PBEsol run on Sc4Fe3RuIn4 (Imm2) finished: ΔHf = -0.21 eV/atom
PBEsol run on thortveitite-type indium pyrosilicate, -0.8% uniaxial strain along [010] finished: mean atomic volume = 12.0 Å³ per atom; vs measured: unstrained In2Si2O7 (C2/m): volume = 11.89 Å³/atom (300 K, diffraction)
PBEsol run on PdTe (Cmcm) finished: mean atomic volume = 22.4 Å³ per atom; vs measured: PdTe (P63/mmc): volume = 21.17 Å³/atom (diffraction)
HSE06+D3(BJ) run on AgCl₁₂NbTa (P1, No. 1) finished: ΔHf = -1.20 eV/atom
r2SCAN run on Al4NPSbAs (I-4) finished: lowest zone-center optical phonon frequency (negative if imaginary) = 115.7 cm-1
r2SCAN run on Rh₄Ta₃Ti (I4/mmm, No. 139) finished: ΔHf = -0.55 eV/atom
rev-vdW-DF2 run on hafnium diphosphide (P6/mmm, No. 191) (remark: doubtful: the cell is unstable against strain in DFT) finished: single-crystal elastic constant C11 = 103.6 GPa, single-crystal elastic constant C12 = 163.7 GPa, single-crystal elastic constant C13 = 93.81 GPa, single-crystal elastic constant C33 = 174.9 GPa, single-crystal elastic constant C44 = 3.15 GPa
TASK run on ordered Cd₀.₂₅Zn₀.₇₅O (R3m, No. 160) finished: calculated energy band gap = 1.31 eV; vs measured: Cd0.25Zn0.75O (alloy, P63mc): band gap = 2.46 eV (film, near-band-edge luminescence)
r2SCAN run on CsO₂Tl (R3̄m, No. 166), -0.75% biaxial strain in the (0001) plane finished: static dielectric constant = 15.9
WC run on tantalum monocarbide (Cmcm, No. 63), on the lattice of TaB finished: density of states N(E) averaged over approximately EF ± 0.2 eV = 0.491 states/eV per atom, average Fermi velocity = 6.369 10⁵ m/s
r2SCAN run on AlS₂Se₂W (Cmmm, No. 65) finished: mean atomic volume = 20.7 Å³ per atom
r2SCAN run on AlPt₄Ti (Cmmm, No. 65), on the lattice of TiCu4Al finished: mean NN distance = 2.509 Å, Pt-site bond length averaged over the 14 nearest neighbours = 2.724 Å
SevenNet-0 (machine-learned potential) run on BaBiO₆Pd (P312, No. 149) finished: polycrystalline shear modulus in the Voigt-Reuss-Hill approximation = 28.98 GPa, aggregate Young's modulus Y (VRH) = 77.35 GPa, single-crystal elastic constant C11 = 138.5 GPa, single-crystal elastic constant C12 = 79.22 GPa, single-crystal elastic constant C13 = 49.93 GPa, single-crystal elastic constant C33 = 92.84 GPa
LDA run on AgBa₂P (R3̄m, No. 166) (remark: without LO-TO splitting) finished: highest-frequency Γ mode without LO–TO splitting = 202 cm-1
r2SCAN run on AsCs₂F₆Rb (Fm3̄m, No. 225), +1.6% uniaxial strain along [110] finished: calculated min. direct gap = 4.969 eV
PET-OMAD-S (machine-learned potential) run on NbO₈Si₂Y (I4̄m2, No. 119) finished: compression modulus = 200 GPa